Calculated properties

Compound & Symmetry & System & Theory & V/N [Å³ per atom] & experimental value \\
\hline
tetragonal Be4 Cs1 P3 & P4/mmm & P = 8 GPa & PET-OMat-S (machine-learned potential) & 15.2 & - \\
N & Immm & at 4.5 GPa & LDA & 12.6 & - \\
cubic aluminum arsenide & - & - & PET-OMat-S (machine-learned potential) & 23.6 & volume = 22.67 Å³/atom (diffraction) \\
orthorhombic Ag1 B1 Ti1 & Cmcm & biaxial ε$_{∥}$ = +1.2%, (100) plane & TM & 12.5 & - \\
WN & Pm-3m & - & rev-vdW-DF2 & 11.5 & WN (P-6m2): volume = 10.23 Å³/atom (diffraction) \\
monoclinic Cd1 Hg1 S2 & C2 & biaxial ε$_{∥}$ = +2.4%, (010) plane & PBEsol & 22.5 & - \\
monoclinic Ca1 O2 Ru2 S4 & C2 & - & PBEsol & 16.2 & - \\
tetragonal Cd3 Mg2 Se5 & I-4m2 & biaxial ε$_{∥}$ = +1%, (001) plane & r²SCAN & 27.9 & - \\
γ-silicon nitride & Fd-3m & - & optB86b-vdW & 8.4 & Si3N4 (P63/m): volume = 10.40 Å³/atom (295 K, diffraction) \\
In2SSe2 & I41md & - & PET-OMat-S (machine-learned potential) & 35.2 & - \\
tetragonal As1 Be1 Li1 & P4/nmm & biaxial ε$_{∥}$ = +1.5%, (100) plane & LDA & 14.0 & unstrained As1 Be1 Li1 (P4/nmm): volume = 14.57 Å³/atom (diffraction) \\
orthorhombic O8 Pb3 Si1 & Immm & - & r²SCAN & 12.4 & - \\
tetragonal As2 Ni1 Pd1 Zn2 & P-4m2 & - & HSEsol & 15.6 & - \\
monoclinic Ge2 S1 Se3 Sn2 & Pm & biaxial ε$_{∥}$ = +2%, (001) plane & r²SCAN+rVV10 & 25.5 & - \\
orthorhombic Co1 In2 Y1 & Cmcm & - & PBEsol & 19.9 & - \\
trigonal Hf2 Se8 Sn1 Zr1 & P3m1 & - & r²SCAN+D3(BJ) & 25.6 & - \\
orthorhombic Ba2 Ca2 Cd1 S6 Zn1 & Amm2 & - & r²SCAN & 25.4 & - \\
Ca2MgTe3 & P-3m1 & - & SCAN+rVV10 & 30.1 & - \\
orthorhombic F3 Li2 Na1 & Immm & - & mBEEF & 9.7 & - \\
trigonal lithium indium telluride (LiInTe$_{2}$) & P-3m1 & - & PBEsol & 26.2 & - \\
orthorhombic Sc1 Zr1 & Pbcm & superlattice, 2/2 stacking & HISS & 24.4 & - \\
rhombohedral gallium(II) telluride (GaTe) & R-3m & - & HSE06+D3 & 31.0 & GaTe (C2/m): volume = 29.94 Å³/atom (diffraction) \\
trigonal S3 Se2 Te1 Zn6 & P3m1 & - & r²SCAN+rVV10 & 21.8 & - \\
tetragonal Sn1 V2 & I4/mmm & P = 9 GPa & MACE-MPA-0 (machine-learned potential) & 15.2 & - \\
monoclinic Bi1 In2 La1 S4 & P2/m & - & r²SCAN+SOC & 27.7 & - \\
monoclinic Al5 Co2 Ru3 & P2/m & - & HSE06 & 12.4 & - \\
tetragonal Hg1 O3 Sr2 & I4/mmm & - & PBEsol & 16.0 & - \\
monoclinic F8 Mg1 Nb1 O2 V1 & Cm & - & HSE06+D3(BJ) & 14.8 & - \\
Ba2ZnH6 & P-3m1 & +2.4% biaxial strain in the (0001) plane & r²SCAN+D4 & 13.6 & - \\
trigonal Al1 Co2 Si2 & P-3m1 & biaxial ε$_{∥}$ = -0.75%, (10-10) plane & HSE06 & 11.7 & - \\
tetragonal Ca2 F1 In1 O3 & P4/nmm & - & SevenNet-0 (machine-learned potential) & 14.9 & - \\
monoclinic Bi1 La3 Se3 & C2/m & - & HISS & 36.7 & - \\